DFT results

Within DFT-PBE, tetragonal Sc2TeO6 (scandium tellurate) (P4_2/mnm) is found to have an enthalpy of formation of -2.42 eV per atom.
Within DFT-r2SCAN, tetragonal NiB (nickel monoboride) (I4/mmm) is found to have a mismatch between the occupied Ni d states and those of Cu of 0.27 eV.
Within DFT-r2SCAN, monoclinic Lu4Co4Al3 (Pm) is found to have a volume per atom of 17.9 Å3/atom.
Within the free ion's multiplets, EuSbSiO6 (P312) is found to have a theoretical free-ion effective moment per f ion at 300 K of 3.1 μB.
Within r²SCAN+rVV10, B33 ZrNi (Cmcm) is found to have a volume per atom of 16.4 Å3/atom. Experimentally, it has a volume of 16.65 Å³/atom (diffraction).
Ba2AuO2I (R-3m) was studied in DFT-HSE06, where its theoretical energy band gap equals 3.46 eV.
orthorhombic FeIr2B (Pnma) was studied in DFT-r2SCAN (remark: the magnetic order is undecided), where its magnetic moment equals 0.00 Bohr magnetons per atom.
orthorhombic Nd2CuO4 (neodymium copper oxide) (Cmce) was studied in DFT-HSE06 (remark: 4f levels left out), where its theoretical energy band gap equals 3.30 eV.
Within DFT-r2SCAN, rhombohedral Mg3VO4 (R-3m) is found to have a largest local moment of 2.09 μB, a magnetisation μ0M of 0.00 T and a ferromagnetic stabilization energy relative to the lowest competing magnetic order of -364 meV per magnetic atom.
Within DFT-r2SCAN, tetragonal ZnMn3Te4 (I-42m) is found to have a theoretical energy band gap of 1.56 eV.
Within DFT-r2SCAN, rhombohedral AgScSe2 (R-3m) is found to have a mass density of 5.63 g/cm^3, a decomposition energy (negative if stable) of 14 meV atom⁻¹ and a cohesive energy (E_coh) of 4.25 eV per atom. Experiment gives AgScSe2 (orthorhombic, AgErSe2 type, P212121) a density of 5.33 g/cm³ (X-ray density).
Within HSEsol, cubic Tl3SbS4 (I-43m) is found to have a magnetic moment of 0.00 Bohr magnetons per atom.